Simulation summary

Calculations on In3GaP4 [Pmmm] (at 3 GPa) with PBE+D3(BJ) yield a cell volume per atom of 19 Å3/atom. Calculations on trigonal ZrTaNb<sub>4</sub>N<sub>6</sub> [#156] (at 5 GPa) with PBE yield a length of lattice vector a of 3.132 Å, a c of 15.28 Å, a mass per unit volume of 9.312 g cm⁻³, an average nearest-neighbor distance of 2.200 Å, a shortest center-to-vertex distance in the Zr coordination polyhedron of 2.254 Å and a first-shell Zr bond distance (max.) of 2.277 Å. Calculations on rhombohedral ordered Cd<sub>0.5</sub>Zn<sub>0.5</sub>MnTe<sub>2</sub> [#160] (-0.8% uniaxial strain along [11-20]) with SevenNet-l3i5 (machine-learned potential) yield a cell volume per atom of 32 Å3/atom. With MACE-MPA-0 (machine-learned potential), we obtain for orthorhombic Hf<sub>2</sub>TiSe<sub>6</sub> [#71] (remark: doubtful: it relaxed to a cell whose proportions differ from the given one's by over 8%) an E<sub>f</sub> of -0.9 eV atom⁻¹. With PBE, we obtain for a two-dimensional structure of BiSbTe<sub>3</sub> (+4.5% biaxial strain in its plane) a lowest zone-centre optic mode frequency (negative when imaginary) of 40.71 cm-1. With PBE, we obtain for Ti3W3SiGe2 [P-62m] a density of states at the Fermi energy of 0.885 states/eV per atom. With PBEsol, we obtain for rhombohedral ScAuNAs [#160] (at 3 GPa) a calculated electronic band gap of 0.0 eV. With PBEsol, we obtain for trigonal ordered HgSe<sub>0.5</sub>Te<sub>0.5</sub> [#156] (+3% uniaxial strain along [11-20]) a lowest zone-centre optic mode frequency (negative when imaginary) of 17.66 cm-1. Calculations on tetragonal La<sub>2</sub>RuAlO<sub>6</sub> [#123] with PBEsol yield an E<sub>f</sub> of -2.8 eV atom⁻¹. With LDA+SOC, we obtain for orthorhombic Ta<sub>2</sub>Mo<sub>3</sub>Co<sub>3</sub> [#38] a density of states within about 0.2 eV of the Fermi energy of 1.288 states/eV per atom. When GdN (Fm-3m) at ambient pressure is measured, the volume is 15.62 Å³/atom (diffraction). With PBEsol, we obtain for cubic GdN [#225] (at 4 GPa) a cell volume per atom of 15 Å3/atom. With PBEsol, we obtain for Mn3Sn [P63/mmc] (-1% biaxial strain in the (0001) plane) a total magnetic moment per atom of 1.2 μ_B/atom. With GFN1-xTB (tight binding), we obtain for hexagonal ordered W<sub>0.25</sub>Mo<sub>0.75</sub>S<sub>2</sub> [#187] (-0.8% biaxial strain in the (0001) plane) (remark: doubtful: it relaxed to a cell whose proportions differ from the given one's by over 8%) a cell volume per atom of 17 Å3/atom. Calculations on hexagonal WSi<sub>2</sub> (+0.8% biaxial strain in the (0001) plane) with PW91 yield a strain energy E<sub>s</sub> of 2.034 meV/atom and an avg. in-plane stress (+ = tension) of 2.945 GPa. With SevenNet-l3i5 (machine-learned potential), we obtain for monoclinic ordered Hf<sub>0.5</sub>Zr<sub>0.5</sub>O<sub>2</sub> [#7] an E<sub>f</sub> of -3.4 eV atom⁻¹. With r2SCAN+rVV10, we obtain for monoclinic TiSSe [#12] a cell volume per atom of 21 Å3/atom. With GFN1-xTB (tight binding), we obtain for graphite (C) [#194] (-0.5% biaxial strain in the (0001) plane) a lowest zone-centre optic mode frequency (negative when imaginary) of 20.91 cm-1. With GFN1-xTB (tight binding), we obtain for monoclinic ordered W<sub>0.75</sub>Mo<sub>0.25</sub>SSe [#8] (+3% shear strain between [001] and [010]) a strain energy E<sub>s</sub> of 3.790 meV/atom and a shear stress of 2.248 GPa. With HSE06@PBE, we obtain for In2GaAlO6 [R3] a calculated smallest direct gap of 3.807 eV. With PBE, we obtain for tetragonal TiFeCoPt [#99] (+3% uniaxial strain along [110]) a cell volume per atom of 14 Å3/atom. With MACE-MPA-0 (machine-learned potential), we obtain for monoclinic LiMgGa<sub>2</sub> [#10] a shear modulus (VRH average) of 19.36 GPa, an isotropic Young's modulus in the Voigt–Reuss–Hill (VRH) scheme of 49.76 GPa, a Poisson's ratio (Voigt–Reuss–Hill average) of 0.285, a longitudinal wave velocity of the polycrystalline aggregate of 3.992 km/s, a polycrystalline shear wave velocity of 2.188 km/s and a Debye temperature Θ<sub>D</sub> from the average sound velocity of 279.6 K. With PBEsol, we obtain for PbSnZr2O6 [P4/mmm] (remark: without LO-TO splitting) a highest Γ-point phonon frequency of 758 cm-1. With LDA, we obtain for cubic Cs<sub>2</sub>LiIrC<sub>6</sub>N<sub>6</sub> [#225] (+1.2% biaxial strain in the (001) plane) a calculated smallest direct gap of 5.387 eV. With PBE, we obtain for KBiO2 [R-3m] an electron effective mass m* of 0.35 m0. With PET-OMat-S (machine-learned potential), we obtain for tetragonal ZrPb<sub>4</sub>Ge<sub>5</sub> [#82] a shear modulus (VRH average) of 5.26 GPa, an isotropic Young's modulus in the Voigt–Reuss–Hill (VRH) scheme of 15.12 GPa, a second-order elastic constant C<sub>11</sub> of 44.08 GPa, a second-order elastic constant C<sub>12</sub> of 38.29 GPa, a second-order elastic constant C<sub>13</sub> of 35.95 GPa and a second-order elastic constant C<sub>33</sub> of 44.67 GPa. In the lab, HfN (Fm-3m) shows a C44 of 150 GPa (295 K, neutron scattering), a Poisson's ratio of 0.28 (sound velocity) and a Debye temperature of 291 K (NaCl type, 298 K, diffraction, X-ray Debye-Waller factors). Calculations on B1 HfN with AM05 yield a second-order elastic constant C<sub>44</sub> of 122.8 GPa, a Poisson's ratio (Voigt–Reuss–Hill average) of 0.258, a longitudinal wave velocity of the polycrystalline aggregate of 6.054 km/s, a polycrystalline shear wave velocity of 3.456 km/s and a Debye temperature Θ<sub>D</sub> from the average sound velocity of 510.0 K. Calculations on YNbFe4 [F-43m] with PET-OMat-S (machine-learned potential) (remark: without LO-TO splitting) yield a highest Γ-point phonon frequency of 316 cm-1. With PBEsol, we obtain for tetragonal BTiN<sub>2</sub>Cl [#119] a harmonic average of the effective mass of holes over crystal directions of 0.778 m0, a shear modulus (VRH average) of 30.33 GPa, an isotropic Young's modulus in the Voigt–Reuss–Hill (VRH) scheme of 85.21 GPa, a second-order elastic constant C<sub>11</sub> of 177.4 GPa and a second-order elastic constant C<sub>12</sub> of 151.8 GPa. Calculations on tetragonal V<sub>2</sub>SbO<sub>5</sub> [#141] with PBE+U yield a calculated E<sub>g</sub> sampled on the k-grid (possibly larger than the full-zone gap, set to 0 when less than 0.1 eV) of 0.00 eV. With LDA, we obtain for cubic Cs<sub>2</sub>ScTlCl<sub>6</sub> [#225] a harmonic average of the effective mass of holes over crystal directions of 0.589 m0. Calculations on monoclinic Ag<sub>5</sub>CuSn<sub>2</sub> [#6] with PBE yield a length of lattice vector a of 5.133 Å, a cell length b of 4.793 Å, a c of 6.009 Å, a mass per unit volume of 9.438 g cm⁻³, an average nearest-neighbor distance of 2.902 Å and a ∠(a, c) of the conventional cell of 90.24 °. Calculations on a two-dimensional structure of SnS<sub>2</sub> (+1% uniaxial strain along a shortest lattice vector) with PBEsol (remark: without LO-TO splitting) yield a highest Γ-point phonon frequency of 354 cm-1.